DFT results

Li6UO6 in R-3m, +2% uniaxial strain along [1-100]
functional: DD-RSH-CAM
calculated lowest direct bandgap: 6.554 eV

Al₃N₂As in I4̄m2, tetragonal, (001) biaxial strain, ε = +0.75%
functional: HSE06 hybrid DFT
calculated lowest direct bandgap: 0.948 eV

β-trigermanium tetranitride in P6₃/m, hexagonal, (112̄0) biaxial strain, ε = +2%
functional: GLLB-SC
calculated lowest direct bandgap: 3.492 eV

C₁₆H₄F₆P₂O₂ in P1̄, triclinic
functional: SCAN0
calculated lowest direct bandgap: 3.073 eV

Al₂YInN₄ in P3m1, trigonal, (0001) biaxial strain, ε = +1.5%
functional: GW (G0W0@PBEsol)
calculated lowest direct bandgap: 2.238 eV

TaCs₂OBr₅ in I4mm, tetragonal, using the Cs₂TaOCl₅ cell parameters
functional: evGW0@PBEsol
calculated lowest direct bandgap: 4.433 eV

Ga₂S₂Te in I4₁md, tetragonal, under uniaxial strain of +1% in the [100] direction, other dimensions fixed
functional: r2SCAN meta-GGA
calculated lowest direct bandgap: 2.591 eV

CsNaPdSe2 in Imm2
functional: TASK
calculated lowest direct bandgap: 1.869 eV

SnS₃ in P2₁/m, monoclinic, 1.5 GPa
functional: HSE06 hybrid DFT
calculated lowest direct bandgap: 0.615 eV
median optical transition energy: 2.427 eV

PbGaKS₄ in I4̄, tetragonal, using the KGaSnS₄ cell parameters
functional: HSE06 hybrid DFT
calculated lowest direct bandgap: 2.865 eV
direction-averaged hole mass mh (harmonic mean): 1.500 m_0

Sn₂SrRb₂S₄ in C2/m, monoclinic
functional: LAK
calculated lowest direct bandgap: 1.282 eV

AgC₄N₃ (silver(I) tricyanomethanide) in Ima2, orthorhombic
functional: rev-vdW-DF2
calculated lowest direct bandgap: 3.398 eV

GaScLa₂O₆ in C2/m, monoclinic
functional: evGW0@r2SCAN
calculated lowest direct bandgap: 6.172 eV

HgLiCsTe₂ in I4̄m2, tetragonal
functional: HSE06 hybrid DFT
calculated lowest direct bandgap: 1.529 eV
direction-averaged hole mass mh (harmonic mean): 0.398 m_0

C₈H₁₀N₂Se₆ in P1, triclinic
functional: r2SCAN+D3(BJ)
calculated lowest direct bandgap: 0.206 eV

Sn₂In₂O₅ in P3̄m1, trigonal
functional: HSE06 hybrid DFT
calculated lowest direct bandgap: 0.933 eV

BaSrAg2O8 in P1, on the lattice of BaSrCu2O8
functional: HSE06 hybrid DFT
calculated lowest direct bandgap: 2.227 eV

Zr2HfS2Se4 in P3m1, +1.5% biaxial strain in the (0001) plane, other dimensions held
functional: PBEsol0
calculated lowest direct bandgap: 2.435 eV
median optical transition energy: 5.601 eV

SrAg2SnS4 in I222, -2.4% uniaxial strain along [010]
functional: DFT (PBEsol)
remark: doubtful: the gap is so narrow that the bands may be crossed or inverted
calculated lowest direct bandgap: 0.590 eV

HgCd₅S₃TeSe₂ in Cm, monoclinic
functional: HSE06 hybrid DFT
calculated lowest direct bandgap: 1.089 eV

NbTaY₂O₈ in P2, monoclinic
functional: HSE06 hybrid DFT
calculated lowest direct bandgap: 5.412 eV
median optical transition energy: 9.985 eV

SnGe₃Si₆ in Imm2, orthorhombic, [001]–[010] shear strain: +0.75%
functional: optPBE-vdW
calculated lowest direct bandgap: 0.214 eV

C₃HClTe₃ in P2₁/c, monoclinic, 4 GPa
functional: HSEsol+SOC
calculated lowest direct bandgap: 1.337 eV

BiTaO4 in Cmc21
functional: HSE06 hybrid DFT
calculated lowest direct bandgap: 4.286 eV
measured: BiTaO4 (P-1): band gap 2.77 eV (powder, UV-visible diffuse reflectance)

InZnPTe in R3m, rhombohedral, using the ZnInPSe cell parameters
functional: r2SCAN meta-GGA
calculated lowest direct bandgap: 1.363 eV

orthorhombic zinc germanium dinitride
functional: RS-DDH
calculated lowest direct bandgap: 3.303 eV
measured: band gap 3.3 eV (orthorhombic, direct)

C₇H₉NO₂S in P1, triclinic, 2 GPa
functional: HSE06+D3
calculated lowest direct bandgap: 5.006 eV

Pb₃MgS₄ in C2/m, monoclinic, +2% biaxial (001) strain at constant perpendicular cell length
functional: TPSSh
calculated lowest direct bandgap: 1.901 eV

B₄P₂BiSb in P3m1, trigonal
functional: HSE06 hybrid DFT
remark: doubtful
calculated lowest direct bandgap: 0.609 eV

InAl5P2As4 in P3m1, -0.5% biaxial strain in the (0001) plane
functional: HSE06 hybrid DFT
calculated lowest direct bandgap: 2.054 eV
median optical transition energy: 5.419 eV
E(ε) − E(0): 0.729 meV per atom
avg. in-plane stress (+ = tension): -0.929 GPa

Bi₂MgO₄ in C2/m, monoclinic, 3 GPa
functional: HSE06 hybrid DFT
calculated lowest direct bandgap: 3.305 eV
direction-averaged hole mass mh (harmonic mean): 0.869 m_0

SrCaO2 in R-3m
functional: r2SCAN+D3(BJ)
calculated lowest direct bandgap: 4.175 eV